Computed values

According to r2SCAN+rVV10 and HSE06, Cu4Ge3SiO12 (Pmm2) has a static dielectric constant of 6.5.
At the r2SCAN+U and HSE06 level, Mo2ZnO4 (Fd-3m) shows a static dielectric constant of 10.2.
According to DFT (r2SCAN), FeMg2SrH8 (P-3m1) has a static dielectric constant of 11.9.
According to r2SCAN+U and HSE06, cobalt ludwigite (Co3O5B) has a static dielectric constant of 9.2.
According to r2SCAN and HSE06, CuAgF6 (P312) has a static dielectric constant of 7.9.
According to r2SCAN+U and HSE06, CrHoTeO6 (P-31c) has a static dielectric constant of 11.9.
According to DFT (r2SCAN), calcium thiocyanate (C2/c) has a static dielectric constant of 7.5.
At the DFT (r2SCAN) level, La2Hf2O5S2 (I4/mmm) shows a static dielectric constant of 15.1.
According to r2SCAN and HSE06, cupric tungstate (P-1) has a static dielectric constant of 8.3.
According to r2SCAN+U and HSE06, CaFe3O13P3 (P21/m) has a static dielectric constant of 10.2.
According to r2SCAN and r2SCAN+rVV10, AlIn2As3 (I-4m2) has a static dielectric constant of 13.1.
At the DFT (r2SCAN) level, Li2KAs (Pmmn) shows a static dielectric constant of 10.4.
At the r2SCAN and HSE06 level, RhBaTeO6 (P312) shows a static dielectric constant of 10.5.
At the DFT (r2SCAN) level, olivine-type MgLiAsO4 shows a static dielectric constant of 7.7.
At the DFT (r2SCAN) level, huntite-type holmium aluminium borate shows a static dielectric constant of 10.1.
According to r2SCAN+U and HSE06, TaCrSr4O8 (Cmmm) has a static dielectric constant of 18.1.
According to DFT (r2SCAN), Bi2ErO4Cl (P4/mmm) has a static dielectric constant of 23.3.
At the r2SCAN and r2SCAN+rVV10 level, InYS2 (R3m) shows a static dielectric constant of 39.8.
According to DFT (r2SCAN), 2H-CuAlO2 (P63/mmc) has a static dielectric constant of 9.1. Experiment gives CuAlO2 (R-3m) a static permittivity of 9.3 (single crystal, in the basal plane, infrared reflectance and fringe fit).
At the r2SCAN+U and HSE06 level, TaFeLaCaO6 (Pc) shows a static dielectric constant of 24.6.
At the PBEsol+U level, PtFe2Ba3O9 (P63mc) shows a static dielectric constant of 30.7.
According to DFT (r2SCAN), InGe2NbO8 (I-4m2) has a static dielectric constant of 16.5.
According to r2SCAN+U and HSE06, FeCa5O6 (C2/m) has a static dielectric constant of 16.1.
At the DFT (r2SCAN) level, Tb(SeO3)Cl (Pnma) shows a static dielectric constant of 8.4.